Within r²SCAN, rosiaite (PbSb2O6) is found to have a conduction-band effective mass of 0.41 m₀.
Within HSE, Mg2Be2S3Te (Pmmm) is found to have a calculated VBM–CBM gap of 0.0 eV.
Pb2Cd6S7Se (P3m1) was studied in SevenNet-0 (machine-learned potential), where its mean atomic volume equals 29 Å³/atom.
Within r²SCAN, KBaHgSb (P-43m) is found to have a volumetric mass density of 5.675 g/cm^3, a mean distance to the closest neighbouring atom of 3.570 Å and an a of 8.358 Å.
Within GGA-PBEsol, Li2ZnTi3O8 (P213) (-1.6% biaxial strain in the (001) plane) (remark: without LO-TO splitting) is found to have an ω_max(Γ) of 720 cm⁻¹.
monoclinic C8H6Se2 (P21/c) (at 6 gigapascals) was studied in r2SCAN+D3(BJ) (remark: without LO-TO splitting), where its ω_max(Γ) equals 3290 cm⁻¹.
Hf4Si2CN (P-3m1) was studied in HSE12s, where its electronic density of states near the Fermi level (within about 0.2 eV) equals 0.293 states/eV per atom, its Hill-averaged shear modulus GH equals 116.1 GPa, its polycrystalline Young's modulus (Hill) equals 287.9 GPa, its C11 equals 301.0 GPa, its C12 equals 104.6 GPa and its C13 equals 129.0 GPa.
alpha-WB (I41/amd) (-0.5% biaxial strain in the (110) plane) was studied in PET-OMat-S (machine-learned potential), where its strain energy Es equals 1.113 meV atom⁻¹ and its avg. in-plane stress (+ = tension) equals -3.448 GPa.
O (P42/mnm) (at 6 GPa) was studied in LDA, where its maximum site-projected spin moment equals 0.515 μ_B.
tetragonal ZrCdAl2 (P4/mmm) was studied in HSE, where its compression modulus equals 102 GPa.
Within GGA-PBEsol, orthorhombic CrMn3Ni2 (Amm2) ((001) in-plane biaxial strain of +2.4%, no out-of-plane cell relaxation) is found to have an electronic density of states near the Fermi level (within about 0.2 eV) of 1.433 states/eV per atom, a strain energy Es of 22.40 meV atom⁻¹ and an avg. in-plane stress (+ = tension) of 13.57 GPa.
When TiO2 (anatase, I41/amd) is measured, the refractive index is 2.5. hexagonal TiO2 (P63/mmc) was studied in HSE, where its E_onset (α = 10 μm⁻¹) equals 5.112 eV, its power reflection coefficient at 589 nm equals 6.714 %, its refractive index n (λ = 589 nm) equals 1.700, its 589 nm extinction coefficient equals 0.000, its refractive index n (λ = 193 nm) equals 1.707 and its 193 nm extinction coefficient equals 0.997.
In the lab, unstrained Lu3NbO7 (alloy, Fm-3m) shows a band gap of 3.8 eV (absorption edge in optical transmission). Within HSE, orthorhombic Lu3NbO7 (Cmcm) (constrained to the La3NbO7 lattice) is found to have a calculated direct gap Eg,dir of 4.269 eV and a direction-averaged hole mass mh (harmonic mean) of 1.653 m₀.
Within TASK, trigonal WVSTe3 (P3m1) (constrained to the WMoSTe3 lattice) is found to have an electronic density of states near the Fermi level (within about 0.4 eV) of 0.230 states/eV per atom, an electron spin polarization in an energy window around EF of 48.30 % and a maximum site-projected spin moment of 1.452 μ_B.
hexagonal Hf4GaGeSi2 (P-6m2) was studied in PET-MAD-S 1.6 (machine-learned potential) (remark: without LO-TO splitting), where its ω_max(Γ) equals 388 cm⁻¹.
Within HSE, orthorhombic Sn3HfO8 (C222) (constrained to the Sn3GeO8 lattice) is found to have a calculated direct gap Eg,dir of 5.020 eV, a direction-averaged hole mass mh (harmonic mean) of 1.863 m₀, a Hill-averaged shear modulus GH of 45.25 GPa, a polycrystalline Young's modulus (Hill) of 127.4 GPa, a ν_VRH of 0.408 and an aggregate compressional wave velocity VP of 6.341 km s⁻¹.